- ZrSe₃ (zirconium triselenide) (space group P2₁/m, #11), +1% uniaxial strain along [010]: r²SCAN+rVV10 theoretical smallest direct gap 0.971 eV
- ScNbO₄ (scandium niobate) (space group P4̄m2, #115), at 20 GPa: GW (G0W0@LDA) theoretical smallest direct gap 3.538 eV [experiment: ScNbO4 (monoclinic wolframite-type, P2/c) at ambient pressure: band gap = 4.8 eV (powder, UV-vis diffuse reflectance)]
- PtS (space group P42/mmc), +1.5% biaxial strain in the (001) plane: GGA-PBE theoretical smallest direct gap 0.371 eV [experiment: unstrained PtS (P42/mmc): optical gap = 0.8 eV (300 K, direct)]
- Ba₄Cu₂O₃Se₃ (space group Cm, #8): GGA-PBE theoretical smallest direct gap 0.504 eV
- GeSiO4 (space group P-3m1): HSE theoretical smallest direct gap 5.823 eV
- ordered W₀.₅Mo₀.₅O₃ (space group P4/mmm, #123), at 6 GPa: GGA-PBE theoretical smallest direct gap 0.256 eV
- La₂O₂Se (lanthanum oxyselenide) (space group P3̄m1, #164), -2% uniaxial strain along [0001]: HSE06@PBE theoretical smallest direct gap 4.140 eV
- SnPbSSe, free-standing 2D crystal, +0.75% biaxial strain in its plane: DFT-LDA theoretical smallest direct gap 0.851 eV
- ordered Sn₁.₅GeSi₀.₅N₄ (space group Pm, #6), +1% biaxial strain in the (001) plane: PBE0@PBE theoretical smallest direct gap 3.009 eV
- GeZrSi2O8 (space group I-4m2): PBE0@PBE theoretical smallest direct gap 3.571 eV
- Be₃CdO₄ (space group Pm, #6), -1.5% biaxial strain in the (001) plane: GGA-PBEsol theoretical smallest direct gap 1.609 eV
- YInGa2O6 (space group R3), +3% biaxial strain in the (10-10) plane: HSE06@PBE theoretical smallest direct gap 3.476 eV
- ordered Sn₀.₅Si₀.₅O₂ (space group P2, #3), -0.75% uniaxial strain along [010]: HSE06@PBE theoretical smallest direct gap 4.557 eV
- SrPbTiSnO₆ (space group R3m, #160): rVV10 theoretical smallest direct gap 2.908 eV
- ZrSn2S4Se2 (space group P3m1): PBE+D3(BJ) theoretical smallest direct gap 1.127 eV
- ZrPtS₄ (space group P2/m, #10), -4.5% uniaxial strain along [010], other dimensions held: GW (G0W0@PBE) theoretical smallest direct gap 1.042 eV